First-principles data

Task: estimate the SevenNet-0 (machine-learned potential) result for ZrSe$_2$ (I4$_1$/amd, No. 141) (remark: doubtful: it includes the strain energy of another functional's geometry).
Answer: E − E(P42/nmc) -12.67 meV atom⁻¹

Q: What does LDA give for zinc-blende InP (F-43m) (remark: doubtful: the gap is so narrow that the bands may be inverted)?
A: The hole eff. mass (directional harmonic avg.) is 0.052 m₀.
In the lab, it shows a hole mass of 0.4 m_e (sphalerite).

Q: What does r2SCAN give for V$_3$BiSb (R$\bar{3}$m, No. 166) (+1% biaxial strain in the (0001) plane)?
A: The a-axis length is 5.671 angstrom, the length of lattice vector c is 19.91 angstrom, the calculated density is 8.687 g/cm3, the mean distance to the closest neighbouring atom is 2.693 angstrom, the minimum first-shell coordination distance d$_{min}$ of Sb is 2.752 angstrom and the distance from Sb to its farthest first-shell neighbor is 2.788 angstrom.

Task: estimate the rigid-ion Morse (force field) result for SnGeO$_4$ (Cmmm, No. 65) (+3% biaxial strain in the (001) plane, other dimensions held).
Answer: strain energy per atom 31.05 meV atom⁻¹ and direction-averaged in-plane stress σ$_{ip}$ (positive for tension) 14.32 GPa

Task: estimate the PBEsol result for CrB$_2$ (P6$_3$/mmc, No. 194) (at 8 GPa).
Answer: density of states within about 0.4 eV of the Fermi energy 0.369 states/eV per atom

Q: What does PET-OMat-S (machine-learned potential) give for InGa$_2$Sb$_3$ (I$\bar{4}$m2, No. 119)?
A: The elastic modulus C$_{44}$ is 30.15 GPa, the Poisson's ratio (Hill) is 0.263, the Vickers hardness predicted by an empirical model is 3.399 GPa, the polycrystalline longitudinal sound velocity is 3.623 km s⁻¹, the polycrystalline shear wave velocity is 2.054 km s⁻¹ and the Debye temperature from elastic constants is 213.9 K.

Q: What does PBEsol give for Na$_2$PO$_8$Cl (P3, No. 143) (-1.5% uniaxial strain along [0001])?
A: The a-axis length is 5.961 angstrom, the length of lattice vector c is 10.14 angstrom, the calculated density is 1.279 g/cm3, the mean distance to the closest neighbouring atom is 1.615 angstrom, the minimum first-shell coordination distance d$_{min}$ of Cl is 1.454 angstrom and the distance from Cl to its farthest first-shell neighbor is 1.454 angstrom.

Task: estimate the GFN1-xTB (tight binding) result for W3MoS8 (P-6m2) (+0.75% shear strain between [1-100] and [0001]).
Answer: calculated min. direct gap 1.076 eV
In experiments on Mo0.25W0.75S2 (alloy, P63/mmc), the optical gap is 1.9 eV (1 layer, reflectance contrast at room temperature).

Q: What does LDA give for 2H delafossite CuInO$_2$?
A: The average volume per atom is 13.4 Å³ per atom.
When CuInO2 (R-3m) is measured, the volume is 13.60 Å³/atom (diffraction).

Task: estimate the PET-OMat-S (machine-learned potential) result for AgAuS (Fddd) (-2.4% biaxial strain in the (001) plane).
Answer: average volume per atom 21.4 Å³ per atom

Q: What does PBE give for SnGe$_4$Si$_7$ (Cm, No. 8) (remark: doubtful: the gap is so narrow that the bands may be inverted)?
A: The CBM effective mass is 0.41 m₀.

Task: estimate the PBE+D3(BJ) result for AgF$_2$ (P2$_1$/c, No. 14).
Answer: density of states within about 0.2 eV of the Fermi energy 0.517 states/eV per atom

Task: estimate the PBE result for CoSbO$_4$ (I$\bar{4}$m2, No. 119) (+1.6% biaxial strain in the (100) plane, other dimensions held) (remark: doubtful).
Answer: net magnetic moment μ 0.17 μ_B/atom

Q: What does LDA give for ScGa$_2$PO$_7$ (Cm, No. 8) (+1.5% uniaxial strain along [010])?
A: The distance from P to its farthest first-shell neighbor is 1.563 angstrom and the mean transverse strain ε$_{trans}$ is -0.375 %.

Q: What does LDA give for W$_3$MoSSe$_7$ (P3m1, No. 156)?
A: The average volume per atom is 19.1 Å³ per atom.

Q: What does HSE06 give for K4HgCS (R3m) (-2% biaxial strain in the (0001) plane)?
A: The calculated energy band gap is 0.86 eV.

Task: estimate the PBE+D3(BJ) result for t-Se (+3.6% biaxial strain in the (11-20) plane, other dimensions held).
Answer: strain energy per atom 16.33 meV atom⁻¹ and direction-averaged in-plane stress σ$_{ip}$ (positive for tension) 2.801 GPa

Q: What does optB88-vdW give for shandite Co$_3$Sn$_2$S$_2$ (+4.5% biaxial strain in the (10-10) plane)?
A: The net magnetic moment μ is 0.14 μ_B/atom.
Measurements on unstrained Co3Sn2S2 (shandite, R-3m) find a saturation moment per atom of 0.1329 μB (magnetometry).

Q: What does r2SCAN give for HfTiVN$_3$ (I4mm, No. 107) (+2.4% biaxial strain in the (001) plane)?
A: The calculated energy band gap is 0.00 eV.

Q: What does PBE give for MgPt3N3F3 (Pm)?
A: The a-axis length is 6.334 angstrom, the lattice parameter b is 3.020 angstrom, the length of lattice vector c is 7.674 angstrom, the calculated density is 8.436 g/cm3, the mean distance to the closest neighbouring atom is 1.924 angstrom and the interaxial angle β in the conventional cell is 108.1 degrees.

Q: What does PBE give for Sc$_3$InN$_4$ (C2/m, No. 12) (+1.5% uniaxial strain along [001])?
A: The CBM effective mass is 0.41 m₀.

Q: What does PBEsol give for In$_2$GaAl$_2$As$_5$ (R3m, No. 160) (-1% biaxial strain in the (11-20) plane)?
A: The strain energy per atom is 2.069 meV atom⁻¹ and the direction-averaged in-plane stress σ$_{ip}$ (positive for tension) is -1.303 GPa.

Q: What does PBE give for La$_5$YO$_9$ (R3, No. 146) (+3.6% biaxial strain in the (0001) plane)?
A: The CBM effective mass is 1.25 m₀.

Q: What does LDA give for Mo$_2$SSe$_3$ (P3m1, No. 156)?
A: The average volume per atom is 18.9 Å³ per atom.